Ca2Zn3Ge in Pmc21 by HSE06 hybrid DFT (remark: doubtful: it includes the strain energy of another functional's geometry) => formation energy -0.39 eV/atom
GaAlP2 (gallium aluminum phosphide) in P21/m by r2SCAN meta-GGA => formation energy -0.41 eV/atom
AlSnS2 in R-3m by MACE-MPA-0 (machine-learned potential) => formation energy -0.75 eV/atom
AuCu in Pm-3m by DFT-LDA (remark: doubtful: it includes the strain energy of another functional's geometry) => formation energy -0.03 eV/atom; vs experimental value: AuCu (P4/mmm): formation enthalpy = -17.99 kJ/mol (320 K, liquid tin solution calorimetry)
LaAlGe2 (lanthanum aluminum germanide) in Cmcm by r2SCAN meta-GGA => formation energy -0.56 eV/atom
yttrium platinum borocarbide (YPt2B2C) in I4/mmm by r2SCAN meta-GGA => formation energy -0.72 eV/atom
Mg-Sc-Ir-Ga compound MgScIr4Ga2 in P4/mmm by MACE-MPA-0 (machine-learned potential) => formation energy -0.62 eV/atom
Fe3Ni2Pt4 in Imm2 by GGA-PBEsol => formation energy -0.16 eV/atom